Simulation summary

vdW-DF-C09 run on WRh3 (P63/mmc), Ir substituting for W, 1 in 6 finished: density of states N(E) averaged over approximately E_F ± 0.4 eV = 0.911 states/eV per atom
AM05 run on LiBa4Ta3O12 (Im-3m), neutral vacant oxygen site (VO) (5-fold site), cell size N_atoms = 40 (remark: doubtful: the moment doesn't fit the electron count, so bands are partly filled on this k-mesh) finished: net spin magnetic moment per cell = 1.483 μB, largest atomic spin magnetic moment = 0.266 μB
DFT (PBEsol) run on ZnTiO3 (P-1), (001) surface, 10.0 Å film finished: computed E_g^dir = 3.097 eV [observed: bulk ZnTiO3 (R-3): band gap = 3.1 eV]
DFT (r2SCAN) run on YScAsTe(11-20) surface (R3m), 10.0 Å thin film finished: avg. NN distance r_NN = 2.727 Å, z_max − z_min of the slab's atomic positions = 8.562 Å, minimum interatomic distance = 2.552 Å
DFT (r2SCAN) run on LaIr2GeSi(100) surface (I4mm), 16.5 Å thin film finished: work function Φ = 4.17 eV
OFR2 run on CdNi3O4 (Pm-3n) finished: density of states N(E) averaged over approximately E_F ± 0.4 eV = 0.358 states/eV per atom
hybrid DFT (HSE06) run on MgPt2Al (I4/mmm) finished: computed bandgap = 0.00 eV
r2SCAN+rVV10 run on MgV2O4 (I4_1/amd) (remark: not the ground state) finished: density of states N(E) averaged over approximately E_F ± 0.4 eV = 0.510 states/eV per atom, DOS spin polarization near E_F = 99.39 %, largest atomic spin magnetic moment = 1.642 μB [observed: ordered moment = 0.7 μB (for V, neutron diffraction)]
r2SCAN+SOC run on Ti2In(010) surface (Cmcm), 14.4 Å thin film finished: work function Φ = 4.19 eV
hybrid DFT (HSE06) run on Lu3TaO7 (C222_1), lanthanum on the lutetium site (LaLu) (7-fold site), site fraction 1/12 finished: unit-cell edge length a = 7.493 Å, lattice parameter b = 10.41 Å, c lattice constant = 7.355 Å, ⟨d_NN⟩ (dopant site, 7-fold coordination) = 2.441 Å, ΔV_atom/V_atom = 1.524 %
HSE12 run on K2YO6I (Fm-3m) finished: computed E_g^dir = 5.005 eV
HSE03 run on HfFeIrGa(110) surface (F-43m), 4.3 Å thin film finished: magnetic moment per atom = 0.48 μB per atom